Calculated properties

crystal, symmetry, system, theory, remark, result, experimental value
In₂AlGaS₆, "R3, #146", "neutral Ga on the In site (Ga_In) (site 2 of 2), 30-atom cell", HSE06@PBE, -, calculated widest gap near the Fermi level 1.449 eV; calculated gap between filled and empty levels 1.449 eV, -
magnesium thioindate, "I4₁/amd, #141", "Si at the In position (Si_In), 1 in 8", GGA-PBEsol, -, calculated widest gap near the Fermi level 1.124 eV; calculated gap between filled and empty levels 0.000 eV, -
Ga₅AlN₆, "P31m, #157", "neutral Ga-site vacancy (V_Ga) (site 2 of 2), 36-atom cell", PBE+D3(BJ), -, calculated widest gap near the Fermi level 1.498 eV; calculated gap between filled and empty levels 0.105 eV, -
GaAl₄PAs₄, "R3m, #160", -, PBE0, -, calculated widest gap near the Fermi level 2.630 eV; calculated gap between filled and empty levels 2.630 eV, -
GaBN₂, "P3m1, #156", -, r²SCAN, -, calculated widest gap near the Fermi level 3.421 eV; calculated gap between filled and empty levels 3.421 eV, -
GaAlO3, R-3, "Co substituting for Ga, 1 in 8", HSEsol, doubtful, calculated widest gap near the Fermi level 2.484 eV, "GaAlO3 (alloy, R-3c): band gap 6.45 eV (film, XPS energy-loss onset)"
MgZn3O4, P3m1, under -2% of biaxial strain in the (0001) plane, HSE06@PBE, -, calculated widest gap near the Fermi level 3.006 eV; calculated gap between filled and empty levels 3.006 eV, "Mg0.25Zn0.75O (alloy, wurtzite, P63mc): band gap 3.8 eV (film, 300 K, optical absorption)"
Ba4Nb2O9, P63/m, "neutral Ba vacancy (site 3 of 3), 30-atom cell", GGA-PBE, -, calculated widest gap near the Fermi level 4.023 eV; calculated gap between filled and empty levels 0.083 eV, -
MgCdTe2, R3m, "Zn substituting for Mg, under -2% of biaxial strain in the (0001) plane ({111} on the underlying cubic axes), 1 in 7", HSE06@PBE, -, calculated widest gap near the Fermi level 2.171 eV; calculated gap between filled and empty levels 2.171 eV, -
cubic trisilicon tetranitride, -, -, DFT-LDA, -, calculated widest gap near the Fermi level 3.196 eV; calculated gap between filled and empty levels 3.196 eV, band gap 4.8 eV (c (cubic))
GeHf₂O₆, "C222, #21", -, PBE0, -, calculated widest gap near the Fermi level 6.704 eV; calculated gap between filled and empty levels 6.704 eV, -
α-trimagnesium diantimonide, -, "neutral Sb-site vacancy (V_Sb), 45-atom cell", GGA-PBEsol, -, calculated widest gap near the Fermi level 0.313 eV; calculated gap between filled and empty levels 0.000 eV, undoped Mg3Sb2 (P-3m1): band gap 0.82 eV (0 K)
Mg₂Zn₄S₃Te₃, "P3m1, #156", "neutral S on the Te site (S_Te) (site 2 of 3), 36-atom cell", DFT-LDA, -, calculated widest gap near the Fermi level 0.639 eV; calculated gap between filled and empty levels 0.639 eV, -
wurtzite-derived zinc silicon nitride, -, -, HSE06@PBE, -, calculated widest gap near the Fermi level 4.668 eV; calculated gap between filled and empty levels 4.668 eV, -
Al₂SeS, "R3m, #160", "neutral Al-site vacancy (V_Al) (next to 1 Al and 3 Se), 28-atom cell", PBE+D3(BJ), "doubtful: the moment doesn't fit the electron count, so bands are partly filled on this k-mesh", calculated widest gap near the Fermi level 1.661 eV; calculated gap between filled and empty levels 0.000 eV, -
Al₄BAs₅, "Cm, #8", -, GGA-PBEsol, -, calculated widest gap near the Fermi level 0.404 eV; calculated gap between filled and empty levels 0.404 eV, -
strontium dihydride, "Fm-3m, #225", "neutral H-site vacancy (V_H), 24-atom cell", TPSS, "doubtful: the moment doesn't fit the electron count, so bands are partly filled on this k-mesh", calculated widest gap near the Fermi level 1.582 eV; calculated gap between filled and empty levels 0.000 eV, -
WMo₃S₈, "Pmm2, #25", "neutral S-site vacancy (V_S) (site 1 of 4), 24-atom cell", PBE0, -, calculated widest gap near the Fermi level 1.533 eV; calculated gap between filled and empty levels 1.533 eV, -
Na2MoO4, Fd-3m, "neutral O vacancy, 28-atom cell", r²SCAN, -, calculated widest gap near the Fermi level 2.710 eV; calculated gap between filled and empty levels 1.826 eV, "undoped Na2MoO4 (Fd-3m): optical gap 4.57 eV (absorption edge from [F(R)hv]^2 plot, UV-Vis diffuse reflectance)"
Cd₃HgSTe₂Se, "Cm, #8", "neutral Hg-site vacancy (V_Hg), 32-atom cell", r²SCAN, -, calculated widest gap near the Fermi level 0.758 eV; calculated gap between filled and empty levels 0.000 eV, -
CdZn5O6, P3m1, -, HSE06@PBE, -, calculated widest gap near the Fermi level 1.736 eV; calculated gap between filled and empty levels 1.736 eV, -
Sb₄SeTe₅, "C2/m, #12", -, DFT-LDA, "doubtful: the k-points may have missed a band edge, or a crossing of bands", calculated widest gap near the Fermi level 0.205 eV; calculated gap between filled and empty levels 0.205 eV, -
galena (lead monosulfide), "Fm-3m, #225", -, HSE, -, calculated widest gap near the Fermi level 0.886 eV; calculated gap between filled and empty levels 0.886 eV, band gap 0.42 eV (NaCl type)
Ge2SiN4, Cc, -, GGA-PBEsol, -, calculated widest gap near the Fermi level 2.596 eV; calculated gap between filled and empty levels 2.596 eV, -
WMoSeTe₃, "P3m1, #156", "neutral Se on the Te site (Se_Te) (site 2 of 3), 24-atom cell", PBE0@PBE, -, calculated widest gap near the Fermi level 1.642 eV; calculated gap between filled and empty levels 1.642 eV, -
Ti₃GeO₈, "P2/m, #10", "neutral Ti-site vacancy (V_Ti) (site 2 of 2), 48-atom cell", r²SCAN, "doubtful: the moment doesn't fit the electron count, so bands are partly filled on this k-mesh", calculated widest gap near the Fermi level 2.202 eV; calculated gap between filled and empty levels 0.000 eV, -
spinel cadmium thiochromite, "Fd-3m, #227", -, r²SCAN, -, calculated widest gap near the Fermi level 1.289 eV; calculated gap between filled and empty levels 1.289 eV, optical gap 1.57 eV (optical absorption edge at room temperature)
Mg₅ZnO₆, "P2/m, #10", "neutral Mg-site vacancy (V_Mg) (site 2 of 3), 24-atom cell", rSCAN, -, calculated widest gap near the Fermi level 4.162 eV; calculated gap between filled and empty levels 0.000 eV, -
Na₄AgCl₅, "C2/m, #12", "Se at the Cl position (Se_Cl) (site 3 of 3), 1 in 15", HSE06@PBE, -, calculated widest gap near the Fermi level 2.587 eV; calculated gap between filled and empty levels 0.831 eV; net spin moment of the cell 1 μB; largest spin moment on one atom 0.165 μB, -
Sn2GeSiO8, C2, -, GGA-PBEsol, -, calculated widest gap near the Fermi level 2.633 eV; calculated gap between filled and empty levels 2.633 eV, -
kesterite Cu₂ZnGeTe₄, -, "neutral Ge on the Zn site (Ge_Zn), under +0.8% of biaxial strain in the (001) plane, 40-atom cell", HSE, doubtful, calculated widest gap near the Fermi level 0.318 eV; calculated gap between filled and empty levels 0.318 eV; net spin moment of the cell 0.000 μB, -
In3Ga2AlP6, P3m1, "Pb substituting for Ga (site 1 of 2), 1 in 6", GGA-PBEsol, -, calculated widest gap near the Fermi level 0.256 eV; calculated gap between filled and empty levels 0.000 eV, -